Al2AgCu4 [R3m] by PBEsol -> calculated electronic band gap 0.0 eV
BiMoN₃ [#40] by SCAN -> calculated electronic band gap 0.8 eV
ordered LaAu₂ZnAl₀.₅Ga₀.₅ [#21], +1.8% shear strain between [100] and [010] by HSEsol -> calculated electronic band gap 0.0 eV
ordered In₀.₅Ga₀.₅Sb [#156] by LDA -> calculated electronic band gap 0.0 eV; vs measured: In0.5Ga0.5Sb (alloy, F-43m): band gap = 0.34 eV
Mo₄ZrN₄ [#87] by PBEsol -> calculated electronic band gap 0.0 eV
BaGe7P12 [R-3], +1% biaxial strain in the (0001) plane by SCAN -> calculated electronic band gap 1.2 eV; vs measured: unstrained BaGe7P12 (R-3): band gap = 1.6 eV (powder, diffuse reflectance)
ZrNbHg₆ [#38] by HSE06 -> calculated electronic band gap 0.0 eV
ReNi4Pd2Zn [P-4m2] by PBEsol -> calculated electronic band gap 0.0 eV
ordered Sn₀.₅Ge₀.₅AlP₂ [#38], Amm2 order with 100% unlike pairs by OFR2 -> calculated electronic band gap 0.0 eV
Ta₂Hf₅ [#12], on the lattice of Ta2Nb5 by r²SCAN -> calculated electronic band gap 0.0 eV
Cu₂NiO₂ [#15], spins parallel by PBEsol -> calculated electronic band gap 0.0 eV
W₃Co₂Al₃ [#189], +2.4% biaxial strain in the (11-20) plane by HISS -> calculated electronic band gap 0.0 eV
Li₂Ba₂BiSb [#74], -1% biaxial strain in the (001) plane by evGW@r2SCAN -> calculated electronic band gap 0.7 eV
U₂TlSe₆ [#71], +3.6% biaxial strain in the (001) plane, other dimensions held by HSE06 -> calculated electronic band gap 0.0 eV
NiPt₃Te₄ [#69], +3% biaxial strain in the (001) plane by WC -> calculated electronic band gap 0.0 eV
TiAu₄ [#87], +3% uniaxial strain along [110], other dimensions held by HSE12 -> calculated electronic band gap 0.0 eV
KMn₃O₆ [#12] by PBEsol -> calculated electronic band gap 0.0 eV
Pt₃Fe₃Cu₂ [#65], on the lattice of Ni3Fe3Cu2 by HSE06 -> calculated electronic band gap 0.0 eV
Ti6ZnSn [P4/mmm], -1.5% biaxial strain in the (001) plane by SOGGA -> calculated electronic band gap 0.0 eV
Ti₂AuNiCu₂In₂ [#115], on the lattice of Zr2AuNiCu2In2 by HSE06 -> calculated electronic band gap 0.0 eV
AuCu₃Sn₄ [#12], -2.4% biaxial strain in the (100) plane, other dimensions held by LDA -> calculated electronic band gap 0.0 eV
Pb₃SnCd₂Te₆ [#164], P-3m1 order with 0% unlike pairs by v2-sregTM -> calculated electronic band gap 0.1 eV
SrAgTeI [P4/nmm] by r2SCAN0 -> calculated electronic band gap 1.9 eV
Rh₅PtNi₄ [#156] by HSE06 -> calculated electronic band gap 0.0 eV
CaTiAs₂O₈ [#12] by sX-LDA -> calculated electronic band gap 3.9 eV
Mo₂TiSiC₄ [#156] by OFR2 -> calculated electronic band gap 0.0 eV
Cd₃PdGa₃Sn₂ [#189], on the lattice of Mg3PdGa3Sn2 by mBEEF -> calculated electronic band gap 0.0 eV
SrIn₂CdCl₆ [#146] by WC+SOC -> calculated electronic band gap 3.2 eV
Zr₃GeP [#63] by HSE06 -> calculated electronic band gap 0.0 eV
Sr₃Sc₂O₇ [#139], +1.5% biaxial strain in the (001) plane by PBEsol -> calculated electronic band gap 0.0 eV
K2TiN2 [P-3m1] by N12-SX -> calculated electronic band gap 0.0 eV
Y₂MnZrS₆ [#146], +1.6% biaxial strain in the (10-10) plane by HSE06 -> calculated electronic band gap 2.6 eV